Computed values

We ran DFT-PBEsol on Ga3 In1 S2 Se4 in Cm and found that its frequency of the highest optical mode at Γ in the computed cell is 369.9 1/cm, its excess enthalpy over a mechanical mixture of I41md In2SSe2 and I41md Ga2SSe2 is 0.283 meV/atom and its directionally averaged hole effective mass (harmonic mean) is 0.351 m_e. We ran DFT-PBEsol on Cd3 Mg3 Se5 Te1 in P3m1 (remark: without LO-TO splitting) and found that its highest phonon wavenumber at q = 0 (without LO–TO splitting) is 304 1/cm. When Ag1 Cu2 Mo1 in P4/mmm is calculated with DFT-r2SCAN, the electron-phonon resistivity at 300 K is 13.5 μΩ·cm. We ran RS-DDH+SOC on F6 Ga1 Tl1 in R-3 and found that its computed min. direct gap is 7.100 eV. When Ag1 Cs1 F5 in C2/m is calculated with SOGGA11, the volume per atom is 23.9 Å³ per atom. We ran WC+SOC on Al3 Au1 Sc2 in R-3m and found that its DOS within ~0.2 eV of EF is 0.785 states/eV per atom. When SrPdCd in P-6m2 is calculated with DFT-PBEsol (remark: without LO-TO splitting), the highest phonon wavenumber at q = 0 (without LO–TO splitting) is 165 1/cm. We ran DFT (LDA) on bismuth sulfobromide (BiSBr) in P2_1/m ((100) plane strained biaxially by +1.6%) and found that its volume per atom is 28.5 Å³ per atom. In experiments on unstrained BiSBr (Pnma), the volume is 26.00 Å³/atom (diffraction). We ran DFT-r2SCAN on LiAgGa2S4 in I-42m (+1.2% biaxial strain in the (001) plane) and found that its lowest Γ-point phonon frequency excluding acoustic modes (imaginary reported as negative) is 60.98 1/cm. We ran PET-MAD-S 1.6 (machine-learned potential) on Au1 Ba1 Ga1 Sr1 in R3m and found that its formation enthalpy is -0.60 eV/atom. We ran rev-vdW-DF2 on HfPt2Ni in I4/mmm and found that its DOS within ~0.2 eV of EF is 0.544 states/eV per atom and its mean Fermi speed is 3.570 10⁵ m/s. When Nb1 O9 Ti1 W1 in P3m1 is calculated with DFT-r2SCAN (remark: doubtful), the DOS within ~0.4 eV of EF is 0.406 states/eV per atom and the largest on-site spin moment is 0.628 μB. When LiInTe2 in P-3m1 (-1.5% uniaxial strain along [11-20]) is calculated with DFT-r2SCAN, the lowest Γ-point phonon frequency excluding acoustic modes (imaginary reported as negative) is 82.18 1/cm. We ran DFT-PBEsol on Al2 Mo1 Ti6 W3 in I4mm and found that its formation enthalpy is -0.18 eV/atom. We ran rev-vdW-DF2 on Al1 Cu4 Sc1 in F-43m and found that its DOS within ~0.2 eV of EF is 0.179 states/eV per atom. We ran rVV10 on Hf2 S3 Se5 Ti2 in P1 and found that its volume per atom is 23.2 Å³ per atom. When SrGeNb2O8 in C2/m (-2% biaxial strain in the (001) plane) is calculated with rev-vdW-DF2, the volume per atom is 14.7 Å³ per atom. We ran DFT-HSE06 on Ga1 Se2 Y1 in Pm (using the LaGaSe2 cell parameters) and found that its computed min. direct gap is 1.287 eV. We ran DFT-r2SCAN on Co1 Fe1 Ni2 in P4/mmm ((001) plane strained biaxially by -1%) (remark: without LO-TO splitting) and found that its highest phonon wavenumber at q = 0 (without LO–TO splitting) is 303 1/cm. We ran DFT (LDA) on Co1 Cu1 Ni1 in P3m1 and found that its computed E_gap is 0.00 eV. We ran DFT-HSE06 on Cd2 S1 Se3 Zn2 in R3m and found that its computed E_gap is 1.63 eV. We ran DFT-r2SCAN on Al1 Ga2 In2 N5 in R3m and found that its electron band mass is 0.12 m_e. We ran PET-MAD-S 1.6+D3(BJ) (machine-learned potential) on C1 F2 Sc2 in R-3m ((0001) plane strained biaxially by +2.25%) and found that its strain energy per atom is 11.26 meV/atom and its average in-plane normal stress (+ tensile, − compressive) is 6.012 GPa. We ran HSE06+D3(BJ) on TiSn2Se6 in C2/m (on the lattice of ZrSn2Se6) and found that its computed min. direct gap is 0.758 eV.